First-principles data

We ran PBE+D3(BJ) on Sb2Se3 (Pnma) and found that its length of lattice vector a is 11.69 Å, its lattice constant b is 3.989 Å and its length of lattice vector c is 11.33 Å. As measured, Sb2Se3 (Pnma) has a = 11.68, b = 3.98, c = 11.58 Å (diffraction, on the paper's own axes).
When the (111) facet of fluorite-type PtIn2 (thickness t = 3.7 Å) is calculated with DFT (PBE), the work function Φ is 3.89 eV.
When Hf substituting for Ti in TiO2 (I4/m) (1 in 12) is calculated with DFT (PBEsol) (remark: doubtful), the energy of substitution is -0.77 eV.
When TiMoN2 (P63/mmc) is calculated with DFT (PBEsol), the length of lattice vector a is 2.831 Å and the length of lattice vector c is 11.07 Å.